DFT results

When a 2D slab of MgCd<sub>2</sub>Cl<sub>6</sub> (magnesium cadmium chloride) (space group P-31m, No. 162) (1 layer) is calculated with revPBE+D3(BJ), the electron affinity is 3.55 eV.

We ran r2SCAN+rVV10 on CrMoS<sub>2</sub>Se<sub>2</sub> (space group P3m1, No. 156) and found that its shear modulus (Hill average) is 27.46 GPa, its Young's modulus (Hill average) is 69.51 GPa, its elastic constant C11 is 193.4 GPa, its elastic constant C12 is 51.39 GPa and its elastic constant C13 is 16.55 GPa.

We ran r2SCAN+D3(BJ)-ATM on a Zn<sub>3</sub>MgS<sub>2</sub>Se<sub>2</sub>(11-20) slab (space group P3m1, No. 156) (8.0 Å film) and found that its ionization energy is 6.26 eV.

When a 2D slab of aluminum chloride oxide (space group Pmmn, No. 59) (1 layer) is calculated with rev-vdW-DF2, the ionization energy is 7.99 eV.

When NiFe (alloy, Fm-3m) is measured, the ordered moment is 2.6 μB (for Fe, neutron diffuse scattering). When the Ni-Fe compound NiFe (space group Cccm, No. 66) is calculated with DFT (PBE), the density of states within about 0.2 eV of the Fermi level is 0.963 states/eV per atom, the spin polarisation near the Fermi level is -64.31 % and the largest spin moment on one atom is 2.655 μB.

Measurements on TaSi2 (P6222) find a work function of 4.71 eV (298 K). When a C40 tantalum disilicide(0001) slab (10.9 Å film) is calculated with DFT (r2SCAN), the work function is 4.17 eV.

We ran r2SCAN+rVV10 on the (110) surface of RuCoNiGe<sub>6</sub> (ruthenium cobalt nickel germanide) (space group Imm2, No. 44) (13.1 Å film) and found that its work function is 4.84 eV.

We ran DFT (PBE) on the (11-20) surface of FeCoSi<sub>4</sub> (iron cobalt silicide) (space group R-3m, No. 166) (3.8 Å film) (remark: doubtful) and found that its surface energy is 1.53 J/m2.

We ran PBE+D3(BJ) on a neutral Na interstitial in NaNO2 (space group Imm2) (32-atom cell) and found that its net spin moment of the cell is 0.930 μB and its largest spin moment on one atom is 0.161 μB.

We ran DFT (r2SCAN) on a neutral Mo vacancy (V<sub>Mo</sub>) in TaMoC<sub>2</sub> (tantalum molybdenum carbide) (space group P-6m2, No. 187) (36-atom cell) and found that its density of states within about 0.4 eV of the Fermi level is 0.423 states/eV per atom.

We ran DFT (PBEsol) on a (001) film of Sr2PdO3 (about 13 Å thick) and found that its lattice constant a is 3.507 Å, its lattice constant b is 3.983 Å, its mean distance to the nearest neighbour is 2.168 Å and its height between the outermost atoms is 10.42 Å.

When a neutral Ti vacancy (V<sub>Ti</sub>) in Nb<sub>2</sub>TiCN<sub>2</sub> (space group P-3m1, No. 164) (24-atom cell) is calculated with DFT (PBE), the density of states within about 0.4 eV of the Fermi level is 0.341 states/eV per atom.

When ordered CdS<sub>0.5</sub>Te<sub>0.5</sub> (space group Pmn2<sub>1</sub>, No. 31) is calculated with DFT (PBEsol), the formation energy is -0.47 eV/atom.

We ran DFT (r2SCAN) on Y<sub>3</sub>Sc<sub>4</sub>N<sub>7</sub> (yttrium scandium nitride) (space group R3m, No. 160) and found that its lattice constant a is 3.306 Å and its lattice constant c is 56.66 Å.

We ran PET-OMat-S (machine-learned potential) on substitutional As on the Te site (As<sub>Te</sub>) in MoTiS<sub>2</sub>Te<sub>2</sub> (space group P-6m2, No. 187) (1 in 8) (remark: doubtful: it includes the strain energy of another functional's geometry) and found that its substitution energy is 0.59 eV.

We ran RPBE on a Ti<sub>2</sub>CO(11-20) slab (space group R-3m, No. 166) (4.5 Å film) and found that its work function is 2.83 eV.

We ran revTPSS on the (100) surface of In<sub>2</sub>GaAs<sub>3</sub> (indium gallium arsenide) (space group I-4m2, No. 119) (8.4 Å film) (remark: doubtful: it includes the strain energy of another functional's geometry) and found that its surface energy is 0.48 J/m2.

When the (11-20) surface of B2NP (space group R3m) (8.7 Å film) is calculated with DFT (r2SCAN), the electron affinity is 4.46 eV.

When a β-YPS(110) slab (10.7 Å film) is calculated with DFT-LDA, the theoretical smallest direct gap is 4.289 eV.

Experiment gives CoSbS (pararammelsbergite type, Pbca) a band gap of 0.5 eV (thermal gap, from data above 600 K, resistivity vs temperature). When cobalt sulfoantimonide (space group P2<sub>1</sub>3, No. 198) is calculated with hybrid DFT (HSE06), the theoretical smallest direct gap is 1.444 eV.

Measurements on InSe (layered, R3m) find an electron affinity of 4.45 eV (few layers). We ran PBE+D3 on a sheet of InSe (space group R3m) (3 layers) and found that its electron affinity is 4.64 eV.

When Zr<sub>2</sub>SnMoTe<sub>8</sub> (zirconium tin molybdenum telluride) (space group P2/m, No. 10) is calculated with DFT-LDA (remark: not the ground state), the net magnetic moment is 0.00 μB/atom.

When a neutral Nb vacancy (V<sub>Nb</sub>) (next to 3 S and 3 Se) in ordered NbS<sub>0.5</sub>Se<sub>1.5</sub> (space group P3m1, No. 156) (24-atom cell) is calculated with PBE+D3(BJ), the mean outward shift of the defect site's first shell of neighbours is 0.057 Å and the largest shift of a host atom is 0.189 Å.

When GeO2 (amorphous) is measured, the optical gap is 5.63 eV. We ran r2SCANh on α-cristobalite germanium(IV) oxide (space group P4<sub>1</sub>2<sub>1</sub>2, No. 92) and found that its theoretical band gap is 4.79 eV.

We ran DFT (r2SCAN) on the (001) surface of Fe4Co (space group C2/c) (4.4 Å film) (remark: doubtful) and found that its density of states within about 0.2 eV of the Fermi level is 2.119 states/eV per atom.

When a Si<sub>2</sub>CGe(11-20) slab (space group R3m, No. 160) (8.8 Å film) is calculated with DFT (r2SCAN), the work function is 4.82 eV.

When a neutral H interstitial in Ga2AlInO6 (space group R3) (40-atom cell) is calculated with DFT (PBEsol), the largest shift of a host atom is 0.275 Å.

We ran DFT (PBE) on ordered Sn<sub>0.5</sub>Si<sub>0.5</sub>O<sub>2</sub> (space group C2, No. 5) and found that its formation energy is -2.04 eV/atom.

When a scandium sesquiselenide(010) slab (space group Pnma, No. 62) (5.7 Å film) is calculated with DFT (PBE), the electron affinity is 4.56 eV.

We ran DFT (PBE) on substitutional Cl on the S site (Cl<sub>S</sub>) in AgBiS (silver bismuth sulfide) (space group Pnma, No. 62) (1 in 8) and found that its lattice constant a is 12.33 Å, its lattice constant b is 4.463 Å, its lattice constant c is 6.488 Å, its mean distance from the doped site to its 4 nearest neighbours is 3.111 Å and its change in volume per atom is 1.688 %.

We ran DFT (PBEsol) on the (010) surface of CsGaSe<sub>3</sub> (cesium gallium selenide) (space group P2<sub>1</sub>/c, No. 14) (19.2 Å film) and found that its ionization energy is 4.31 eV.

In the lab, bulk MgSiN2 (wurtzite-type superstructure, orthorhombic, Pna21) shows a band gap of 5.6 eV (powder, X-ray absorption and emission spectroscopy). When an orthorhombic magnesium silicon nitride(010) slab (6.5 Å film) is calculated with LAK, the theoretical band gap is 3.14 eV.